Calculated properties

## ordered In0.5Al0.5P [P3m1, #156], ε_[0001] = -0.75%, uniaxial
PBEsol on HSE06 bands with spin–orbit coupling results
spherically averaged electron mobility μn (300 K): 153.2 cm² V⁻¹ s⁻¹
electron mobility μe in the loading direction at T = 300 K: 141.3 cm² V⁻¹ s⁻¹
mean electron mobility transverse to the applied stress at 300 K: 159.2 cm² V⁻¹ s⁻¹
hole mobility at 300 K averaged over x, y and z: 145.8 cm² V⁻¹ s⁻¹
hole mobility parallel to the applied stress at 300 K: 80.04 cm² V⁻¹ s⁻¹
average hole mobility perpendicular to the stress at 300 K: 178.7 cm² V⁻¹ s⁻¹
expt.: In0.5Al0.5P (alloy, F-43m): electron mobility 400 cm²/(V s) (1e+17 carriers per cm³, 300 K, n-type, Se-doped)

## tin(II) sulfide [Cmc21, #36], at 4 GPa
PBEsol on HSE06 bands with spin–orbit coupling results
spherically averaged electron mobility μn (300 K): 289.1 cm² V⁻¹ s⁻¹
hole mobility at 300 K averaged over x, y and z: 732.9 cm² V⁻¹ s⁻¹
expt.: SnS (Pnma): electron mobility 8.3 cm²/(V s) (polycrystal, n-type, grain-boundary scattering present), hole mobility 7.32 cm²/(V s) (polycrystal, 9e+14 carriers per cm³, 295 K, Hall mobility, van der Pauw Hall effect)

## SrTiN2 [P4/nmm]
PBEsol on HSE06 bands with spin–orbit coupling results
spherically averaged electron mobility μn (300 K): 142.9 cm² V⁻¹ s⁻¹
in-plane (basal) electron mobility at 300 K: 214.3 cm² V⁻¹ s⁻¹
mobility of electrons parallel to the c axis at T = 300 K: 0.033 cm² V⁻¹ s⁻¹
hole mobility at 300 K averaged over x, y and z: 75.30 cm² V⁻¹ s⁻¹
basal-plane μp at 300 K: 97.23 cm² V⁻¹ s⁻¹
μh along c at 300 K: 31.45 cm² V⁻¹ s⁻¹

## YKSTe [R3m]
PBEsol on HSE06 bands with spin–orbit coupling results
spherically averaged electron mobility μn (300 K): 20.65 cm² V⁻¹ s⁻¹
in-plane (basal) electron mobility at 300 K: 26.36 cm² V⁻¹ s⁻¹
mobility of electrons parallel to the c axis at T = 300 K: 9.234 cm² V⁻¹ s⁻¹
hole mobility at 300 K averaged over x, y and z: 26.18 cm² V⁻¹ s⁻¹
basal-plane μp at 300 K: 38.89 cm² V⁻¹ s⁻¹
μh along c at 300 K: 0.780 cm² V⁻¹ s⁻¹

## Ag1 Rb1 Te1 [P-6m2, #187]
PBEsol on HSE06 bands with spin–orbit coupling results
spherically averaged electron mobility μn (300 K): 466.5 cm² V⁻¹ s⁻¹
in-plane (basal) electron mobility at 300 K: 609.7 cm² V⁻¹ s⁻¹
mobility of electrons parallel to the c axis at T = 300 K: 180.1 cm² V⁻¹ s⁻¹
hole mobility at 300 K averaged over x, y and z: 90.91 cm² V⁻¹ s⁻¹
basal-plane μp at 300 K: 130.2 cm² V⁻¹ s⁻¹
μh along c at 300 K: 12.29 cm² V⁻¹ s⁻¹

## GaAlSb2 [R3m]
PBEsol on HSE06 bands with spin–orbit coupling results
spherically averaged electron mobility μn (300 K): 10330 cm² V⁻¹ s⁻¹
in-plane (basal) electron mobility at 300 K: 11370 cm² V⁻¹ s⁻¹
mobility of electrons parallel to the c axis at T = 300 K: 8242 cm² V⁻¹ s⁻¹
mean mobility of electrons parallel to the strained plane at T = 300 K: 11370 cm² V⁻¹ s⁻¹
electron mobility perpendicular to the strained plane at 300 K: 8242 cm² V⁻¹ s⁻¹
expt.: Al0.5Ga0.5Sb (alloy, F-43m): electron mobility 119 cm²/(V s) (film, 4.1e+17 carriers per cm³, 300 K, Hall mobility, n-type, Te-doped, in the dark)

## hafnium oxysulfide [P4/nmm, #129]
PBEsol on HSE06 bands with spin–orbit coupling results
spherically averaged electron mobility μn (300 K): 192.5 cm² V⁻¹ s⁻¹
in-plane (basal) electron mobility at 300 K: 217.8 cm² V⁻¹ s⁻¹
mobility of electrons parallel to the c axis at T = 300 K: 141.9 cm² V⁻¹ s⁻¹
hole mobility at 300 K averaged over x, y and z: 110.3 cm² V⁻¹ s⁻¹
basal-plane μp at 300 K: 132.3 cm² V⁻¹ s⁻¹
μh along c at 300 K: 66.26 cm² V⁻¹ s⁻¹

## Rb1 Rh1 Se2 [R-3m, #166]
PBEsol on HSE06 bands with spin–orbit coupling results
spherically averaged electron mobility μn (300 K): 255.0 cm² V⁻¹ s⁻¹
in-plane (basal) electron mobility at 300 K: 320.6 cm² V⁻¹ s⁻¹
mobility of electrons parallel to the c axis at T = 300 K: 123.7 cm² V⁻¹ s⁻¹

## silicon carbide [P42/mnm, #136]
PBEsol on HSE06 bands with spin–orbit coupling results
spherically averaged electron mobility μn (300 K): 1577 cm² V⁻¹ s⁻¹
in-plane (basal) electron mobility at 300 K: 1756 cm² V⁻¹ s⁻¹
expt.: SiC (6H, P63mc): electron mobility 400 cm²/(V s) (in the basal plane, 300 K, donor density 1e16 cm-3); SiC (hexagonal polytype, listed as wurtzite, P63mc): electron mobility 400 cm²/(V s) (300 K)

## Al1 B1 N1 P1 [Pmc21, #26], biaxially strained by +3% in the (001) plane
PBEsol on HSE06 bands with spin–orbit coupling results
spherically averaged electron mobility μn (300 K): 167.7 cm² V⁻¹ s⁻¹
mean mobility of electrons parallel to the strained plane at T = 300 K: 209.6 cm² V⁻¹ s⁻¹
electron mobility perpendicular to the strained plane at 300 K: 83.85 cm² V⁻¹ s⁻¹
hole mobility at 300 K averaged over x, y and z: 161.8 cm² V⁻¹ s⁻¹
average hole drift mobility in the plane of strain at 300 K: 197.2 cm² V⁻¹ s⁻¹
μh,⊥ (⊥ to strained plane, T = 300 K): 91.14 cm² V⁻¹ s⁻¹

## ordered AlP0.5Sb0.5 [R3m, #160], at 4 GPa
PBEsol on HSE06 bands with spin–orbit coupling results
spherically averaged electron mobility μn (300 K): 410.2 cm² V⁻¹ s⁻¹
in-plane (basal) electron mobility at 300 K: 426.9 cm² V⁻¹ s⁻¹
mobility of electrons parallel to the c axis at T = 300 K: 377.0 cm² V⁻¹ s⁻¹

## ScAgTe2 [R3m]
PBEsol on HSE06 bands with spin–orbit coupling results
spherically averaged electron mobility μn (300 K): 51.23 cm² V⁻¹ s⁻¹
in-plane (basal) electron mobility at 300 K: 53.85 cm² V⁻¹ s⁻¹
mobility of electrons parallel to the c axis at T = 300 K: 45.99 cm² V⁻¹ s⁻¹
hole mobility at 300 K averaged over x, y and z: 276.1 cm² V⁻¹ s⁻¹
basal-plane μp at 300 K: 322.5 cm² V⁻¹ s⁻¹
μh along c at 300 K: 183.3 cm² V⁻¹ s⁻¹

## ordered Ga0.5Al0.5N [R3m, #160], at 4 GPa
PBEsol on HSE06 bands with spin–orbit coupling results
spherically averaged electron mobility μn (300 K): 1320 cm² V⁻¹ s⁻¹
in-plane (basal) electron mobility at 300 K: 1305 cm² V⁻¹ s⁻¹
mobility of electrons parallel to the c axis at T = 300 K: 1351 cm² V⁻¹ s⁻¹
hole mobility at 300 K averaged over x, y and z: 66.58 cm² V⁻¹ s⁻¹
basal-plane μp at 300 K: 91.18 cm² V⁻¹ s⁻¹
μh along c at 300 K: 17.37 cm² V⁻¹ s⁻¹
expt.: Ga0.5Al0.5N (alloy, P63mc): electron mobility 33.6 cm²/(V s) (film, doped, 1.4e+18 carriers per cm³, 295 K, Hall mobility, van der Pauw Hall effect); Ga0.5Al0.5N (alloy, wurtzite, P63mc): hole mobility 2.7 cm²/(V s) (film, 2.2e+17 carriers per cm³, p-type, Mg-doped, on AlN/sapphire template)

## Na1 P1 Sr1 [F-43m, #216]
PBEsol on HSE06 bands with spin–orbit coupling results
spherically averaged electron mobility μn (300 K): 238.9 cm² V⁻¹ s⁻¹

## ordered Sc0.75In0.25N [I4/mmm, #139], ε_[001] = -1%, uniaxial
PBEsol on HSE06 bands with spin–orbit coupling results
spherically averaged electron mobility μn (300 K): 394.8 cm² V⁻¹ s⁻¹
electron mobility μe in the loading direction at T = 300 K: 83.37 cm² V⁻¹ s⁻¹
mean electron mobility transverse to the applied stress at 300 K: 550.5 cm² V⁻¹ s⁻¹
hole mobility at 300 K averaged over x, y and z: 154.7 cm² V⁻¹ s⁻¹
hole mobility parallel to the applied stress at 300 K: 2.341 cm² V⁻¹ s⁻¹
average hole mobility perpendicular to the stress at 300 K: 230.9 cm² V⁻¹ s⁻¹

## 1T-hafnium diselenide [P-3m1, #164], biaxially strained by -0.75% in the (0001) plane
PBEsol on HSE06 bands with spin–orbit coupling results
spherically averaged electron mobility μn (300 K): 40.57 cm² V⁻¹ s⁻¹
mean mobility of electrons parallel to the strained plane at T = 300 K: 50.05 cm² V⁻¹ s⁻¹
electron mobility perpendicular to the strained plane at 300 K: 21.60 cm² V⁻¹ s⁻¹
hole mobility at 300 K averaged over x, y and z: 108.2 cm² V⁻¹ s⁻¹
average hole drift mobility in the plane of strain at 300 K: 143.2 cm² V⁻¹ s⁻¹
μh,⊥ (⊥ to strained plane, T = 300 K): 38.30 cm² V⁻¹ s⁻¹
expt.: HfSe2 (P-3m1): electron mobility 1.589 cm²/(V s) (single crystal, Hall mobility, n-type, iodine-transported crystal, Hall effect)

## ordered MgSe0.5Te0.5 [R-3m, #166]
PBEsol on HSE06 bands with spin–orbit coupling results
spherically averaged electron mobility μn (300 K): 176.4 cm² V⁻¹ s⁻¹
in-plane (basal) electron mobility at 300 K: 178.1 cm² V⁻¹ s⁻¹
mobility of electrons parallel to the c axis at T = 300 K: 173.0 cm² V⁻¹ s⁻¹
hole mobility at 300 K averaged over x, y and z: 60.58 cm² V⁻¹ s⁻¹
basal-plane μp at 300 K: 87.15 cm² V⁻¹ s⁻¹
μh along c at 300 K: 7.458 cm² V⁻¹ s⁻¹

## 2H-MoTe2 [P63/mmc]
PBEsol on HSE06 bands with spin–orbit coupling results
spherically averaged electron mobility μn (300 K): 160.6 cm² V⁻¹ s⁻¹
in-plane (basal) electron mobility at 300 K: 154.4 cm² V⁻¹ s⁻¹
mobility of electrons parallel to the c axis at T = 300 K: 172.9 cm² V⁻¹ s⁻¹
electron mobility μe in the loading direction at T = 300 K: 154.4 cm² V⁻¹ s⁻¹
mean electron mobility transverse to the applied stress at 300 K: 163.7 cm² V⁻¹ s⁻¹
hole mobility at 300 K averaged over x, y and z: 107.2 cm² V⁻¹ s⁻¹

## ordered Li3As0.5Sb0.5 [P-6m2, #187]
PBEsol on HSE06 bands with spin–orbit coupling results
spherically averaged electron mobility μn (300 K): 222.5 cm² V⁻¹ s⁻¹
in-plane (basal) electron mobility at 300 K: 209.2 cm² V⁻¹ s⁻¹
mobility of electrons parallel to the c axis at T = 300 K: 249.0 cm² V⁻¹ s⁻¹
hole mobility at 300 K averaged over x, y and z: 105.8 cm² V⁻¹ s⁻¹
basal-plane μp at 300 K: 149.0 cm² V⁻¹ s⁻¹
μh along c at 300 K: 19.46 cm² V⁻¹ s⁻¹

## Ge1 In2 Mg1 N4 [I-4, #82]
PBEsol on HSE06 bands with spin–orbit coupling results
spherically averaged electron mobility μn (300 K): 1117 cm² V⁻¹ s⁻¹
in-plane (basal) electron mobility at 300 K: 1155 cm² V⁻¹ s⁻¹
mobility of electrons parallel to the c axis at T = 300 K: 1042 cm² V⁻¹ s⁻¹
hole mobility at 300 K averaged over x, y and z: 27.96 cm² V⁻¹ s⁻¹
basal-plane μp at 300 K: 27.07 cm² V⁻¹ s⁻¹
μh along c at 300 K: 29.74 cm² V⁻¹ s⁻¹

## Ca1 Li2 S2 [P-3m1, #164]
PBEsol on HSE06 bands with spin–orbit coupling results
spherically averaged electron mobility μn (300 K): 30.13 cm² V⁻¹ s⁻¹
in-plane (basal) electron mobility at 300 K: 40.44 cm² V⁻¹ s⁻¹
mobility of electrons parallel to the c axis at T = 300 K: 9.505 cm² V⁻¹ s⁻¹

## Zn2SiO4 [I-42m]
PBEsol on HSE06 bands with spin–orbit coupling results
spherically averaged electron mobility μn (300 K): 91.24 cm² V⁻¹ s⁻¹
in-plane (basal) electron mobility at 300 K: 90.82 cm² V⁻¹ s⁻¹
mobility of electrons parallel to the c axis at T = 300 K: 92.08 cm² V⁻¹ s⁻¹

## chalcopyrite Ga0.5Al0.5P
PBEsol on HSE06 bands with spin–orbit coupling results
spherically averaged electron mobility μn (300 K): 342.6 cm² V⁻¹ s⁻¹
in-plane (basal) electron mobility at 300 K: 356.9 cm² V⁻¹ s⁻¹
mobility of electrons parallel to the c axis at T = 300 K: 314.0 cm² V⁻¹ s⁻¹
mean mobility of electrons parallel to the strained plane at T = 300 K: 356.9 cm² V⁻¹ s⁻¹
electron mobility perpendicular to the strained plane at 300 K: 314.0 cm² V⁻¹ s⁻¹
hole mobility at 300 K averaged over x, y and z: 150.6 cm² V⁻¹ s⁻¹

## ordered Mg0.5Cd0.5O [R3m, #160]
PBEsol on HSE06 bands with spin–orbit coupling results
spherically averaged electron mobility μn (300 K): 183.7 cm² V⁻¹ s⁻¹
in-plane (basal) electron mobility at 300 K: 170.4 cm² V⁻¹ s⁻¹
mobility of electrons parallel to the c axis at T = 300 K: 210.2 cm² V⁻¹ s⁻¹